DFT results

ThRuGa2 (Cmcm) by DFT-PBE -> calculated bandgap energy 0.00 eV
Na2GeS3 (Cmc21) by DFT-PBEsol -> mass density 2.40 g/cm^3; vs measured: Na2GeS3 (monoclinic, P21/c): density = 2.6 g/cm³ (calculated from lattice parameters, X-ray)
mattagamite (CoTe2) by r²SCAN+rVV10 -> mass density 7.90 g/cm^3, cohesive energy of the solid 3.53 eV/atom, DOS(EF) 0.26 per eV per atom; vs measured: density = 8 g/cm³ (marcasite, from X-ray cell), cohesive energy = 3.1 eV per atom (marcasite, atomization enthalpy at 298 K, emf cell)
Li2Mg2HfTeSe4 (C2/m) by DFT (r2SCAN) -> cell volume per atom 21.8 Å^3/atom
CaSc2S4 (P21/m), temperature: 300 by Boltzmann equation in PET-MAD, on a structure that the potential relaxed and DFT didn't -> MLIP-BTE ⟨κ_lat⟩ at 300 K 4.48 W/mK, lattice thermal conductivity along the most conductive direction at 300 K from the Boltzmann transport equation with a machine-learned potential 7.54 W/mK, smallest principal value of the MLIP-based BTE lattice thermal conductivity tensor at 300 K 2.08 W/mK, ratio of maximum to minimum directional lattice thermal conductivity at 300 K from the Boltzmann transport equation with a machine learning interatomic potential 3.62, mean lattice contribution to the thermal conductivity at 300 K with all elements monoisotopic (Boltzmann equation, machine-learnt potential) 4.52 W/mK, average fractional linewidth Γ/ω at T = 300 K from the phonon BTE with an ML potential 1.3 %
Ir3Sn7 (Im-3m) by r²SCAN+rVV10 -> magnetic moment 0.00 Bohr magnetons per atom
Na2TeCl6 (P-31m) by r²SCAN+rVV10 -> E_form -1.36 eV/atom
CaTl2P2 (P63/mmc) by DFT (r2SCAN) -> magnetic moment 0.00 Bohr magnetons per atom
LuSe3 (Cmcm) by r²SCAN+rVV10 -> energy width ΔE of the transparent range above the lowest plasmon resonance 0.00 eV, width of the spectral range with hyperbolic behavior 0.33 eV, chroma √(a*² + b*²) 15, lightness L* 52, CIELAB a* 14, b* color value (+ yellow, − blue) 4
Li3CuCl4 (I4/mcm) by r²SCAN+rVV10 -> magnetic moment 0.00 Bohr magnetons per atom
Ge2Sb2Te5 (R-3m) by r²SCAN+D4 with independent particles and r²SCAN+D4's gap -> high-frequency dielectric constant ε∞ in the independent-particle approximation 44.81, polarization anisotropy of the absorption onset 0.17 eV; vs measured: Ge2Sb2Te5 (alloy, Fm-3m): electronic permittivity = 37.1 (film, FTIR reflectance and ellipsometry)
CaIrH3 (Pm-3m) by DFT-PBEsol -> intrinsic resistivity at 300 K 2.3 micro-ohm cm